Computed values

an optimally tuned hybrid (PBE-based, with a spin-orbit correction) predicts that TaBiBa2O6 (space group I4/m) has a calculated E_g^dir − E_g (optimally tuned hybrid) of 0.00 eV.

DFT (r2SCAN) gives SmAsO4 (samarium arsenate) (space group I41/amd) a volume per atom of 13.9 A^3/atom.

r²SCAN+rVV10 gives CrVO3 (space group R-3) a net spin moment of 0.00 μB/atom.

r²SCAN+U, harmonic gives MgCeF6 (space group P21/c) a minimum Γ-point optical phonon frequency using r2SCAN with a Hubbard U correction (imaginary modes negative) of 46 cm⁻¹, an ω_max(Γ) (r2SCAN+U, no LO-TO splitting) of 579 cm⁻¹, a minimum phonon frequency over cell-doubling q-points calculated with r2SCAN+U (negative values indicate imaginary modes) of 33 cm⁻¹, a r2SCAN+U most negative phonon frequency (0 if no imaginary modes) of 0 cm⁻¹, a maximum phonon frequency (r2SCAN+U) of 598 cm⁻¹ and a r²SCAN+U mean phonon frequency ⟨ω⟩ of 253 cm⁻¹.

When HgGa2Te4 (I-4) is measured, the density is 6.42 g/cm³ (direct experimental density, not x-ray). r²SCAN+rVV10 predicts that HgGa2Te4 (mercury gallium telluride) (space group C2/m) has a density of 6.40 g/cc, a formation energy with respect to competing phases of 52 meV/atom and an energy of cohesion of 2.70 eV atom⁻¹.

DFT (r2SCAN) gives Al3AuFe (space group P3m1) a largest local moment of 1.66 μB, a μ_0M of 0.21 T, a Fermi-level spin polarization magnitude of 40 % and an energy gain of the FM state over the most stable alternative spin configuration of 2 meV per magnetic atom.

hybrid DFT (HSE06) predicts that KHClF (space group Ima2) has a calculated bandgap of 6.53 eV.

hybrid DFT (HSE06) predicts that Na2S (space group P-62m) has a calculated bandgap of 2.98 eV.

DFT (PBE) predicts that Na4GeSe4 (space group P-421c) has a volume per atom of 26.9 A^3/atom.

Experiment gives Rb2TeI6 (P4/mnc) an optical gap of 1.43 eV (optical). hybrid DFT (HSE06) predicts that cubic rubidium hexaiodotellurate has a calculated bandgap of 1.85 eV.

DFT (r2SCAN) gives Ba3(AsO4)2 (barium arsenate) (space group R-3m) an electronic contribution to the dielectric constant from r2SCAN of 3.29.

r²SCAN+U predicts that KV2O3 (space group Cm) has a net spin moment of 0.00 μB/atom.